DFT results

Mg3MoP4 (Pmn2_1, #31), +1% axial strain in the [100] direction
functional: B1WC
calculated minimum direct band gap: 1.664 eV

C7Si4Ti3 (R3m, #160)
functional: DD-r2SCANH
calculated minimum direct band gap: 1.908 eV

Al4P2AsSb (Pmm2), at 2 GPa
functional: hybrid DFT (HSE06)
calculated minimum direct band gap: 1.277 eV

YTl2InCl6 (R3)
functional: hybrid DFT (HSE06)
calculated minimum direct band gap: 4.475 eV
reciprocal of the direction-averaged inverse hole effective mass: 1.034 m0
G_Hill: 3.89 GPa
E_VRH: 10.70 GPa
second-order elastic constant C11: 23.82 GPa
second-order elastic constant C12: 17.25 GPa

CdAlBiTe (R3m)
functional: r2SCAN0
calculated minimum direct band gap: 1.357 eV

Pb3Sn3S2Se4 (P-3m1)
functional: HISS+SOC
remark: doubtful: the gap is so narrow that the bands may be crossed or inverted
calculated minimum direct band gap: 0.121 eV

wurtzite MgSe (P63mc), +1.2% biaxial strain in the (10-10) plane
functional: DFT-LDA
calculated minimum direct band gap: 2.347 eV
measured: unstrained MgSe (zinc blende, F-43m): band gap 4.05 eV (300 K)

CsRb2TeF (P4/mmm)
functional: TASK
calculated minimum direct band gap: 4.243 eV

TlKHgTe (F-43m)
functional: hybrid DFT (HSE06)
calculated minimum direct band gap: 1.727 eV

AlGa3N4 (P3m1, #156), ε_biax = -1.2% in the (0001) plane
functional: DFT (r2SCAN)
calculated minimum direct band gap: 2.812 eV
measured: AlGa3N4 (alloy, P63mc): band gap 3.95 eV (film, 106 nm, 300 K, spectroscopic ellipsometry)

Mg2SeTe5Zn4 (P3m1, #156), lattice parameters set to Cd2Zn4SeTe5 values
functional: HSEsol
calculated minimum direct band gap: 1.537 eV

AgAsO4Sr (Cmcm, #63), lattice parameters set to CaAgAsO4 values
functional: r2SCAN+D3(BJ)
calculated minimum direct band gap: 2.897 eV

Cs2SiS3 (C2/m), -1.5% uniaxial strain along [010]
functional: hybrid DFT (HSE06)
calculated minimum direct band gap: 4.067 eV

NaRbTe (P-62m)
functional: DFT (PBEsol)
calculated minimum direct band gap: 0.942 eV

AuF6Na (R-3, #148)
functional: RS-DDH
calculated minimum direct band gap: 6.270 eV

M'-O4TaY (P2/c, #13)
functional: hybrid DFT (HSE06)
calculated minimum direct band gap: 6.125 eV
measured: O4TaY (C2/c): band gap 5.0 eV (transmittance)